{"formula": "CuGe₂SSe₂", "sg": "Imm2", "xc": "MACE-MPA-0 (machine-learned potential)", "volume [Å^3/atom]": 19.8}
{"formula": "SrLaZn₂Si₂", "sg": "P3̄m1", "case": "+1.5% (0001) biaxial strain", "xc": "DFT-r2SCAN", "out-of-plane strain normal to (0001) [%]": -0.977}
{"formula": "ScRuAl₅", "sg": "P4/mmm", "xc": "DFT-PBEsol", "bulk modulus B_0 [GPa]": 107}
{"formula": "Hf3ZrSb4O2", "sg": "Amm2", "xc": "DFT-HSE06", "electronic density of states near the Fermi level (within about 0.2 eV) [states/eV per atom]": 0.114}
{"formula": "alpha-AgGaO₂", "case": "+1.5% (0001) biaxial strain", "xc": "DFT-r2SCAN", "theoretical energy band gap [eV]": 1.05, "expt.": "unstrained AgGaO2 (R-3m): optical gap 2.4 eV (powder, optical onset)"}
{"formula": "Bi₂TeO₆", "sg": "Aea2", "xc": "TASK", "strong optical absorption onset E_onset at 10 μm⁻¹ [eV]": 4.122, "R at 589 nm [%]": 14.26, "optical constant n at 589 nm": 2.214, "k at 589 nm": 0.000, "optical constant n at 193 nm": 2.688, "k at 193 nm": 1.005}
{"formula": "CS₂", "sg": "P3̄m1", "xc": "TM", "remark": "doubtful: it includes the strain energy of another functional's geometry", "ΔE (vs. Pa3̄ phase) [meV atom⁻¹]": 1075}
{"formula": "Nb₂MnFeIr₂Al₂", "sg": "P4̄m2", "xc": "DFT (LDA)", "local orbital moment on the most magnetic species [Bohr magnetons]": -0.015, "Hill-averaged Poisson ratio": 0.328, "isotropic aggregate V_P [km s⁻¹]": 5.827, "polycrystalline transverse sound velocity [km s⁻¹]": 2.950, "θ_D^el [K]": 412.4}
{"formula": "BNH₅Cl", "sg": "Cmc2₁", "xc": "r²SCAN+D3(BJ)", "volume [Å^3/atom]": 9.6, "expt.": "volume 10.29 Å³/atom (150 K, diffraction)"}
{"formula": "Mg₄Ta₂Pd₃Ir₃", "sg": "P4/mmm", "xc": "DFT-HSE06", "volume [Å^3/atom]": 15.5}
{"formula": "KSeO₄", "sg": "P1̄", "case": "+2.25% [100] uniaxial strain, lateral dimensions fixed", "xc": "PET-MAD-S 1.6 (machine-learned potential)", "strain energy [meV atom⁻¹]": 0.741, "uniaxial stress (tension positive) [GPa]": 0.601}
{"formula": "CdSn₅O₆", "case": "sheet, +0.8% equibiaxial in-plane strain", "xc": "DFT-PBEsol", "strain energy [meV atom⁻¹]": 0.564, "mean in-plane 2D stress (positive = tensile) [N/m]": 0.441}
{"formula": "RbTlSc₂S₄", "sg": "P6̄m2", "xc": "DFT-HSE06", "mass density [g/cm3]": 4.433, "⟨d_NN⟩ [Å]": 2.767, "a-axis length [Å]": 3.820, "c-axis lattice parameter [Å]": 15.05, "mean distance between the thallium site and the 6 closest atoms [Å]": 3.206}
{"formula": "Zn₄Sn₃SiAs₈", "sg": "C2", "xc": "PET-OMAD-S (machine-learned potential)", "bulk modulus B_0 [GPa]": 59}
{"formula": "Li₂CdGeSe₂Te₂", "sg": "Aem2", "xc": "DFT-r2SCAN", "mass density [g/cm3]": 4.511, "⟨d_NN⟩ [Å]": 2.506, "a-axis length [Å]": 8.720, "b-axis lattice constant [Å]": 8.517, "c-axis lattice parameter [Å]": 12.13}
{"formula": "LaNiSb", "sg": "P6₃/mmc", "case": "+3.6% (101̄0) biaxial strain", "xc": "DFT-r2SCAN", "electronic density of states near the Fermi level (within about 0.2 eV) [states/eV per atom]": 0.508, "strain energy [meV atom⁻¹]": 18.56, "half-trace of the in-plane stress tensor (compression negative) [GPa]": 3.529}
{"formula": "PuSi", "sg": "Pm3̄m", "xc": "HISS", "remark": "doubtful; without LO-TO splitting", "highest optical phonon frequency at Γ [cm-1]": 210}
{"formula": "SbOBr", "sg": "P4/nmm", "xc": "rev-vdW-DF2", "volume [Å^3/atom]": 20.0}
{"formula": "β-U₃O₈", "xc": "MACE-MPA-0 (machine-learned potential)", "volume [Å^3/atom]": 15.6, "expt.": "volume 15.27 Å³/atom (diffraction)"}
{"formula": "AgCuIn", "sg": "I4/mmm", "xc": "PET-MAD-S 1.6 (machine-learned potential)", "formation energy [eV per atom]": 0.07}
{"formula": "LiTiZr₂O₆", "sg": "I4/m", "xc": "MS2", "electronic density of states near the Fermi level (within about 0.2 eV) [states/eV per atom]": 0.266}
{"formula": "Mo₂S₂SeTe", "case": "sheet, +1.6% equibiaxial in-plane strain", "xc": "DFT-r2SCAN", "fraction of incident light absorbed by the unsupported film at 589 nm [%]": 7.874, "fraction of incident light absorbed by the unsupported film at 193 nm [%]": 10.91}
{"formula": "ZrS", "sg": "P4/nmm", "case": "-3% (110) biaxial strain", "xc": "GFN1-xTB (tight binding)", "electronic density of states near the Fermi level (within about 0.2 eV) [states/eV per atom]": 3.559, "average Fermi velocity [10⁵ m/s]": 0.883, "half-trace of the in-plane stress tensor (compression negative) [GPa]": -4.549}
{"formula": "Sc4PtCu2Ga", "sg": "R-3m", "xc": "PBEsol+SOC", "electronic density of states near the Fermi level (within about 0.2 eV) [states/eV per atom]": 0.744}
{"formula": "HfMnCoSn", "sg": "F4̄3m", "xc": "DFT-PBEsol", "lowest optical phonon frequency at Γ (imaginary shown as negative) [cm-1]": 169.5}
{"formula": "Ag5Cu3", "sg": "Amm2", "case": "+1.6% uniaxial strain along [010]", "xc": "DFT-r2SCAN", "remark": "doubtful", "strain energy [meV atom⁻¹]": 1.053}
{"formula": "Ti3Pd2PtIn3", "sg": "P-62m", "case": "+3.6% uniaxial strain along [0001], other dimensions held", "xc": "DFT-r2SCAN", "remark": "doubtful", "strain energy [meV atom⁻¹]": 11.04}
{"formula": "SnAl₂GeP₄", "sg": "Amm2", "case": "Amm2 configuration, 0% heteroatomic pairs", "xc": "DFT-PBEsol", "formation energy [eV per atom]": -0.17}
{"formula": "K₂TeO₄", "sg": "I4/mmm", "case": "with the lattice vectors of Rb₂TeO₄", "xc": "LMBJ", "theoretical minimum direct band gap [eV]": 3.434}
{"formula": "PuIn₃", "sg": "P4/mmm", "xc": "DFT-PBEsol", "remark": "not the ground state", "volume [Å^3/atom]": 24.0}
{"formula": "Mn₃Co₄Al", "sg": "Cmcm", "xc": "PET-OMat-S (machine-learned potential)", "formation energy [eV per atom]": -0.21}
{"formula": "BaZnGe₂O₆", "sg": "R3̄", "xc": "DFT-HSE06", "bulk modulus B_0 [GPa]": 113}